DFT results

Dy$_{2}$Cu$_{12}$Ga$_{5}$ in R$\bar{3}$m was studied in r2SCAN, where its average volume per atom equals 14.2 Å³/atom.

Li$_{2}$BaMg$_{2}$Si$_{2}$ in R$\bar{3}$m was studied in r²SCAN+rVV10, where its average volume per atom equals 22.3 Å³/atom. Measurements on it find a volume of 22.52 Å³/atom (293 K, diffraction).

Within r²SCAN+rVV10, Ba4CeO6 in R-3c is found to have an average volume per atom of 19.0 Å³/atom.

Zn$_{4}$Fe$_{4}$Rh$_{3}$VO$_{16}$ in C2/m was studied in r²SCAN+U, where its average volume per atom equals 10.8 Å³/atom.

YSbOS$_{2}$ in P4/nmm was studied in rev-vdW-DF2, where its average volume per atom equals 20.3 Å³/atom.

Within r2SCAN, Cd7P10 in Fdd2 is found to have an average volume per atom of 21.9 Å³/atom. Experiment gives it a volume of 21.49 Å³/atom (diffraction).

Within r2SCAN, LiSi$_{3}$P$_{3}$ in Pmc2$_{1}$ is found to have an average volume per atom of 19.5 Å³/atom.

calcium magnesium nitride in P$\bar{3}$m1 was studied in r2SCAN, where its average volume per atom equals 13.1 Å³/atom.

Within r2SCAN, ordered In$_{0.5}$Al$_{0.5}$Sb in I$\bar{4}$2d is found to have an average volume per atom of 32.1 Å³/atom.

Pr$_{2}$GeAs in Cmcm was studied in r2SCAN, where its average volume per atom equals 27.4 Å³/atom.

strontium pyroantimonate in Imma was studied in r2SCAN, where its average volume per atom equals 13.6 Å³/atom.

Within r2SCAN, Hf15TaC8N8 in P1 is found to have an average volume per atom of 12.0 Å³/atom.